{"compound": "SnPtS3Se", "space_group": "P3m1, no. 156", "system": "ε_biax = +1.6% in the (0001) plane, all other strains zero", "method": "GW (G₀W₀@PBE)", "computed energy gap [eV]": 0.89}
{"compound": "YTaO4 (yttrium orthotantalate)", "space_group": "P-4m2, no. 115", "experimental value": "YTaO4 (M' monoclinic, P2/c): formation enthalpy = -2067 kJ/mol (powder, 298 K, oxide melt solution calorimetry with literature oxide enthalpies)", "method": "PBE", "remark": "doubtful: it includes the strain energy of another functional's geometry", "heat of formation [eV per atom]": -3.03}
{"compound": "rock-salt lithium fluoride", "system": "uniaxial strain ε = +0.5% along [001]", "experimental value": "unstrained LiF (Fm-3m): band gap = 13.6 eV (direct)", "method": "GW (G₀W₀@PBE)", "computed minimum direct band gap [eV]": 13.27}
{"compound": "ordered GaP0.25As0.75", "space_group": "P3m1, no. 156", "method": "GFN1-xTB (tight binding)", "cell volume per atom [Å3/atom]": 23.6}
{"compound": "WTiSe2Te2", "space_group": "P-6m2, no. 187", "system": "under biaxial strain of +1.5% in the (0001) plane", "method": "rev-vdW-DF2", "remark": "doubtful: the average over energy may be far from the value at the Fermi level itself, and can even change the other way", "density of states within about 0.2 eV of the Fermi energy [states/eV per atom]": 0.522}
{"compound": "Li3Ti8O16", "space_group": "P-4m2, no. 115", "system": "uniaxial strain ε = -1.5% along [001]", "method": "PBEsol", "average strain perpendicular to the loading direction [%]": 0.496}
{"compound": "Ti3VSi4", "space_group": "Pmmm, no. 47", "system": "under biaxial strain of -1.5% in the (010) plane", "method": "PBE", "density of states within about 0.2 eV of the Fermi energy [states/eV per atom]": 0.628, "strain energy [meV/atom]": 5.470, "⟨σ_∥⟩ (tension positive) [GPa]": -4.469}
{"compound": "RbPb2AsBr2", "space_group": "P-6m2, no. 187", "method": "PBEsol", "modulus of rigidity (Hill average) [GPa]": 13.40, "Young's modulus E in the Hill approximation [GPa]": 35.03, "elastic constant C11 [GPa]": 40.93, "elastic constant C12 [GPa]": 23.31, "elastic constant C13 [GPa]": 22.10, "elastic constant C33 [GPa]": 57.99}
{"compound": "SnSSe", "system": "sheet, in the unit cell of TiSSe", "method": "PBEsol", "remark": "doubtful", "ionization potential [eV]": 5.00}
{"compound": "VMn2Sn", "space_group": "Fm-3m", "method": "SevenNet-0 (machine-learned potential)", "cell volume per atom [Å3/atom]": 13.7}
{"compound": "Al3BiAsSb", "space_group": "P3m1", "method": "BLYP", "cell volume per atom [Å3/atom]": 30.2}
{"compound": "MoReS4", "space_group": "P-6m2, no. 187", "method": "PBE", "density of states within about 0.2 eV of the Fermi energy [states/eV per atom]": 0.526, "degree of spin polarisation around E_F [%]": 21.42, "maximum local spin moment [μ_B]": 0.438}
{"compound": "ordered Sn0.25Si0.75O2", "space_group": "Immm, no. 71", "system": "ε_biax = +3% in the (010) plane, all other strains zero", "method": "MACE-MPA-0 (machine-learned potential)", "strain energy [meV/atom]": 31.53, "⟨σ_∥⟩ (tension positive) [GPa]": 16.95}
{"compound": "WC-type niobium mononitride", "experimental value": "NbN (phase not stated): formation enthalpy = -56.2 kcal/mol (298 K)", "method": "PBE", "remark": "doubtful: it includes the strain energy of another functional's geometry", "heat of formation [eV per atom]": -1.15}
{"compound": "Ni6InAs", "space_group": "P4/mmm", "method": "MACE-MPA-0 (machine-learned potential)", "modulus of rigidity (Hill average) [GPa]": 68.23, "Young's modulus E in the Hill approximation [GPa]": 181.1, "elastic constant C11 [GPa]": 232.1, "elastic constant C12 [GPa]": 141.1, "elastic constant C13 [GPa]": 144.4, "elastic constant C33 [GPa]": 244.9}
{"compound": "W4Cr", "space_group": "R-3m, no. 166", "system": "under biaxial strain of -1% in the (11-20) plane", "method": "PET-OMat-S (machine-learned potential)", "strain energy [meV/atom]": 4.622, "⟨σ_∥⟩ (tension positive) [GPa]": -4.926}
{"compound": "InAl5As6", "space_group": "P3m1, no. 156", "system": "[1-100], [11-20] shear strain component = +2.4%", "method": "PBEsol", "remark": "doubtful", "static ε_r": 12.5}
{"compound": "InSbSe3", "space_group": "R3m, no. 160", "system": "under biaxial strain of -1.5% in the (0001) plane", "experimental value": "unstrained InSbSe3 (α, orthorhombic): band gap = 1.1 eV", "method": "rVV10", "computed energy gap [eV]": 0.36}
{"compound": "Ca4BiAs", "space_group": "I4mm, no. 107", "system": "pressurized to 2 GPa", "method": "PBEsol", "ΔV/V_0 [%]": -4.838}
{"compound": "InVCSn", "space_group": "P3m1, no. 156", "system": "pressurized to 1.5 GPa", "method": "PBEsol", "total magnetic moment per atom [μB per atom]": 0.07}
{"compound": "2H-tungsten(IV) selenide", "system": "under biaxial strain of +0.5% in the (0001) plane", "experimental value": "unstrained WSe2 (P63/mmc): volume = 20.15 Å³/atom (diffraction)", "method": "SevenNet-l3i5+D3(BJ) (machine-learned potential)", "cell volume per atom [Å3/atom]": 20.1}
{"compound": "Fe3Co2Ni", "space_group": "P4/mmm, no. 123", "method": "PBEsol", "cell volume per atom [Å3/atom]": 11.0}
{"compound": "ordered Mg0.2Hg0.8Te", "space_group": "I-4m2, no. 119", "method": "PBEsol", "cell volume per atom [Å3/atom]": 34.4}
{"compound": "ordered Hf0.5Ti0.5N", "space_group": "Pmmn, no. 59", "method": "PBE", "density of states within about 0.2 eV of the Fermi energy [states/eV per atom]": 0.358}